| Formula | Symmetry | System | Theory | Remark | Mean atomic volume [Å³/atom] | measured |
|---|---|---|---|---|---|---|
| FePt2Ni | P4/mmm | -1.2% uniaxial strain along [001] | PBE | - | 13.6 | - |
| Pd$_{4}$GeSi | C2/m | - | PBE | - | 16.5 | - |
| PbSe | Cmcm | - | GFN1-xTB (tight binding) | doubtful: it relaxed to a cell whose proportions differ from the given one's by over 8% | 25.9 | PbSe (Fm-3m): volume 28.45 Å³/atom (120 K, diffraction) |
| Sn2S3Se | P21/m | - | PBE+D3(BJ) | - | 23.3 | - |
| SrMnGe2O7 | Cmcm | - | PBE+U | - | 14.3 | - |
| Ni$_{3}$Au$_{4}$ | Cm | spin-unpolarized | WC | - | 14.5 | - |
| Heusler LiIrGa$_{2}$ | - | biaxially strained by +3% in the (001) plane | PBEsol | - | 13.9 | unstrained LiIrGa2 (Fm-3m): volume 13.53 Å³/atom (diffraction) |
| S | P3$_{2}$21 | at 4.5 GPa | revPBE+D3 | - | 19.3 | S (Fddd) at ambient pressure: volume 25.76 Å³/atom (298 K, diffraction) |
| MgLa2TiO6 | P4/mmm | - | PBEsol | - | 11.8 | MgLa2TiO6 (P21/c): volume 12.10 Å³/atom (diffraction) |
| CaF$_{2}$ | Fm-3m | biaxially strained by +2% in the (001) plane | WC | - | 13.7 | unstrained CaF2 (Fm-3m): volume 13.59 Å³/atom (diffraction) |
| 2H-AlN | - | - | LDA | - | 10.2 | volume 10.43 Å³/atom (diffraction) |
| AgInCuSn | Pm | biaxially strained by -1.2% in the (001) plane | PBEsol | - | 19.0 | - |